Q: What does mBJ give for GaAl2B2As5 (Imm2) (-1% uniaxial strain along [100])?
A: The calculated band gap is 1.08 eV.

Q: What does PET-MAD-S 1.6 (machine-learned potential) give for GeSi4C5 (R3m)?
A: The volume is 10.7 Å³/atom.

Q: What does r2SCAN+rVV10 give for ordered Ba0.5Ca0.5NbO3 (P4/mmm) (-3% biaxial strain in the (001) plane) (remark: doubtful)?
A: The density of states within about 0.2 eV of the Fermi level is 0.237 states/eV per atom.

Q: What does WC give for ZrWTe8 (P422)?
A: The density of states within about 0.2 eV of the Fermi level is 0.305 states/eV per atom.

Task: estimate the GGA-PBEsol result for mu-Ta7Co6 (+0.75% shear strain between [0001] and [11-20]).
Answer: mean distance to the nearest neighbour 2.525 Å, shortest distance from Ta to its first shell of neighbours 2.490 Å and longest distance from Ta to its first shell of neighbours 3.127 Å

Q: What does GGA-PBE give for Ru3Ni (Cmc21) (-1% uniaxial strain along [001])?
A: The lattice constant a is 8.510 Å, the lattice constant b is 5.343 Å, the lattice constant c is 4.604 Å, the density is 11.48 g/cm³, the mean distance to the nearest neighbour is 2.616 Å and the shortest distance from Ni to its first shell of neighbours is 2.623 Å.

Q: What does r2SCAN+rVV10 give for Pb3SeO6 (Cmcm) (on the lattice of Pb3SO6)?
A: The mean electron effective mass is 0.49 m_e.

Task: estimate the r²SCAN result for CdZn2S3 (P3m1) (-3.6% uniaxial strain along [1-100], other dimensions held).
Answer: hole mass (harmonic mean over directions) 0.586 m_e, energy relative to the unstrained cell 10.04 meV/atom and uniaxial stress, positive in tension -4.006 GPa

In experiments on PbI2 (P-3m1), the band gap is 2.4 eV (approximate).
Q: What does GW (G0W0 from LDA) give for 2H-lead diiodide?
A: The calculated smallest direct gap is 3.116 eV.

Q: What does PET-MAD-S 1.6 (machine-learned potential) give for Sc6InN7 (R-3m) (at 2 GPa)?
A: The volume is 11.3 Å³/atom.

Task: estimate the GGA-PBEsol result for PdAuBi4Sb4 (C222).
Answer: volume 26.8 Å³/atom

Q: What does GGA-PBE give for hexagonal vanadium diboride (-2% biaxial strain in the (0001) plane) (remark: without LO-TO splitting)?
A: The highest zone-center phonon frequency is 993 cm-1.

Q: What does SCAN give for Sr2PtWO6 (I4/m)?
A: The calculated band gap is 1.06 eV.

Task: estimate the MACE-MPA-0 (machine-learned potential) result for InSc5N6 (P-3m1).
Answer: shear modulus (Hill average) 132.5 GPa, Young's modulus (Hill average) 320.8 GPa, elastic constant C11 395.4 GPa, elastic constant C12 100.4 GPa, elastic constant C13 80.77 GPa and elastic constant C33 350.4 GPa

Task: estimate the r2SCANh result for ordered BaZr0.5Ti0.5O3 (P4/mmm) (+1.5% uniaxial strain along [110]).
Answer: calculated smallest direct gap 3.098 eV

Task: estimate the vdW-DF-cx result for SrMgGe (F-43m) (on the lattice of CaMgGe).
Answer: calculated band gap 1.04 eV

Q: What does MACE-MPA-0 (machine-learned potential) give for CuAlC2O6 (R-3) (-1.5% biaxial strain in the (0001) plane)?
A: The lowest optical phonon at the zone centre (negative if imaginary) is 95.05 cm⁻¹.

Experiment gives FeSb2 (Pnnm) a volume of 20.32 Å³/atom (diffraction).
Task: estimate the PET-OMat-S (machine-learned potential) result for iron diantimonide (FeSb2) (Pnnm).
Answer: volume 20.4 Å³/atom

Q: What does LDA give for Li2NbSbO6 (R3) (R3 order with 46% unlike pairs)?
A: The lattice constant a is 5.185 Å, the lattice constant c is 13.91 Å, the density is 4.992 g/cm³ and the mean distance to the nearest neighbour is 1.962 Å.

Q: What does LDA give for InBAl2As4 (Pm)?
A: The volume is 20.9 Å³/atom.

Task: estimate the HSE06@PBE result for CsRbCd2F6 (Fm-3m) (+1% uniaxial strain along [111]).
Answer: calculated smallest direct gap 5.091 eV

Task: estimate the GGA-PBE result for Al4NP3 (R3m).
Answer: elastic constant C13 51.49 GPa, elastic constant C33 206.4 GPa and elastic constant C44 42.20 GPa

Experimentally, BaSe (NaCl structure, Fm-3m) at ambient pressure has a band gap of 3.42 eV (2 K, indirect, X-Gamma).
Task: estimate the HSE06@PBE result for B1 barium monoselenide (at 1 GPa).
Answer: calculated band gap 2.77 eV

Q: What does GGA-PBE give for AgCuCoIn (F-43m) (at 10 GPa)?
A: The density of states within about 0.2 eV of the Fermi level is 0.590 states/eV per atom, the mean Fermi velocity is 4.770 10⁵ m/s, the spin polarisation near the Fermi level is -14.98 % and the largest spin moment on one atom is 0.497 μB.